Bi2ScAlO6 (R3), biaxially strained by +1.5% in the (0001) plane
functional: DFT (PBEsol)
remark: doubtful: two programs disagree under PBEsol
static k value: 49.5

D022 WNi3, at 5 gigapascals
functional: r2SCAN meta-GGA
a-axis lattice constant: 3.530 Å
cell parameter along the c axis: 7.311 Å
crystallographic density Dx: 13.12 g/cc
mean distance to the closest neighbouring atom: 2.496 Å
average distance from the Ni site to its 12 nearest neighbors: 2.526 Å

Ni2PtAg3Bi6 (R-3), biaxially strained by +1% in the (0001) plane
functional: PBEsol+DMFT
maximum PM-phase persistent d-shell moment: 0.053 μB
highest instantaneous on-site magnetic moment of the d electrons: 0.960 μB
quasiparticle mass renormalisation: 1.111

TiCrSi3C5 (P3m1)
functional: MS2
magnetization M: 0.20 Bohr magnetons per atom

Sc2In2S (R-3m)
functional: HSE06 hybrid DFT
computed VBM–CBM gap: 0.00 eV

Ga2SSe2 (Imm2)
functional: r2SCAN meta-GGA
incompressibility: 34 GPa

chromium silicon telluride (R-3), [1-100] axis strained uniaxially by +0.8%
functional: HSE06+D3(BJ)
computed VBM–CBM gap: 0.87 eV
observed: unstrained CrSiTe3 (layered rhombohedral R-3): band gap = 0.4 eV (single crystal, 300 K, UV-visible absorption)

La2Ag3Si (Pmm2)
functional: DFT (PBEsol)
lowest q = 0 optical phonon frequency ν_opt (minus sign if imaginary): 58.61 1/cm

InAlGa2Se6 (Cm)
functional: MACE-MPA-0+D3(BJ) (machine-learned potential)
remark: without LO-TO splitting
ω_max(Γ): 274 1/cm

FeTe5 (C2/m)
functional: r2SCAN meta-GGA
remark: doubtful
computed VBM–CBM gap: 0.00 eV

InAlN2 (P3m1), [1-100] axis strained uniaxially by -0.8%
functional: DFT (PBEsol)
lowest q = 0 optical phonon frequency ν_opt (minus sign if imaginary): 140.7 1/cm
isotropic average of the lattice thermal conductivity tensor at 300 K: 90.96 W/m·K
κL perpendicular to c at 300 K: 99.91 W/m·K
lattice thermal conductivity parallel to c (300 K): 73.07 W/m·K
κl,avg (300 K, no isotope scattering): 91.92 W/m·K

RbAuC2 (P4/mmm), [001] axis strained uniaxially by -1.5%
functional: WC
E_strain: 7.948 meV atom⁻¹
longitudinal stress in uniaxial tension (+) or compression (−): -6.808 GPa

V2CuGa (P4/mmm)
functional: DFT (PBEsol)
basal-plane ρλ: 6.376 10⁻¹⁶ Ω m²
bulk resistivity × MFP, c direction: 14.06 10⁻¹⁶ Ω m²

TiCuCoAl (F-43m), keeping the TiIrCoAl lattice
functional: PBEsol+DMFT
maximum PM-phase persistent d-shell moment: 0.412 μB
highest instantaneous on-site magnetic moment of the d electrons: 1.620 μB
quasiparticle mass renormalisation: 1.417

Nb2Zn (I4/mmm)
functional: MS-PBEl
formation energy per atom: 0.04 eV atom⁻¹

MgZn5S3Se3 (P3m1)
functional: MACE-MPA-0 (machine-learned potential)
formation energy per atom: -0.85 eV atom⁻¹

In2SiGeO7 (Imma)
functional: r2SCAN meta-GGA
mean clamped-ion dielectric constant: 4.092
isotropically averaged refractive index n(λ → ∞): 2.023

Mg2Pb4TeSSe4 (C2/m)
functional: mBEEF
directionally averaged hole effective mass (harmonic mean): 0.217 mₑ

LaIn2BiTeS3 (Pm)
functional: r2SCAN meta-GGA
crystallographic density Dx: 5.486 g/cc
mean distance to the closest neighbouring atom: 2.864 Å
a-axis lattice constant: 7.332 Å
unit-cell parameter b: 4.300 Å
cell parameter along the c axis: 8.195 Å
conventional unit-cell parameter β: 110.2 °

BeZn3Te3S (Cm)
functional: HSE06 hybrid DFT
computed VBM–CBM gap: 2.49 eV

CdHg4S4Se (R3m)
functional: PET-MAD-S 1.6 (machine-learned potential)
incompressibility: 53 GPa

Sr2PbS4 (P21/m)
functional: r2SCAN meta-GGA
average distance from the Pb site to its 4 nearest neighbors: 2.473 Å

Ta4Pd (Fmmm)
functional: r2SCAN meta-GGA
lowest q = 0 optical phonon frequency ν_opt (minus sign if imaginary): 43.77 1/cm

calcium fluoride (Pnnm)
functional: MS-PBEl
energy difference ΔE with respect to the fluorite structure: 40.22 meV atom⁻¹